DFT results

| crystal | space group | method | remark | maximum zone-center phonon frequency (no LO-TO splitting) [cm-1] | measured |
|---|---|---|---|---|---|
| CaWO4 | #13 | r2SCAN | without LO-TO splitting | 907 | CaWO4 (I41/a): highest zone-centre phonon = 911 cm⁻¹ (room-temperature Raman scattering) |